We ran WC on a (11-20)-oriented surface of ZnBe3S2Se2 (space group No. 160) (7.2 Å slab) and found that its computed band gap is 2.51 eV. We ran HSE03 on Ti2N2O (space group Cmc21) and found that its computed band gap is 2.95 eV. When a (10-10)-oriented surface of AlInCu2O4 (space group No. 164) (13.5 Å slab) is calculated with HSE06+D4, the computed band gap is 1.54 eV. We ran HSE06@PBE on Mo3Se2S4 (space group No. 1) and found that its computed band gap is 1.22 eV. We ran HSE06 on Co4SbAs3S4 (space group No. 146) and found that its computed band gap is 1.52 eV. We ran vdW-DF2 on FeMo2 (space group No. 69) and found that its computed band gap is 0.00 eV. We ran r2SCAN on the (001) surface of diamond-cubic Ge (space group Fd-3m) (8.5 Å film, hydrogen-capped) and found that its computed band gap is 1.61 eV. We ran HSEsol on a (001)-oriented surface of SiGe (space group No. 51) (H-capped slab of thickness 5.5 Å) and found that its computed band gap is 2.66 eV. Measurements on Si0.5Ge0.5 (alloy, amorphous) find an optical gap of 1.43 eV (film, hydrogenated a-Si,Ge:H, about 50 at.% Ge, magnetron sputtered, Tauc plot). When Cs4BiNbBr9Cl3 (space group Cm) is calculated with HSE06@PBE, the computed band gap is 1.65 eV. We ran r2SCAN on Ni3CoZr2Si4 (space group No. 21) and found that its computed band gap is 0.00 eV. We ran PBE on titanium(IV) oxide (space group No. 180) and found that its computed band gap is 3.31 eV. When TiO2 (anatase, I41/amd) is measured, the band gap is 3.14 eV (powder, single-beam photoacoustic spectroscopy). When GaAlCdSe4 (space group No. 82) is calculated with LAK, the computed band gap is 2.37 eV.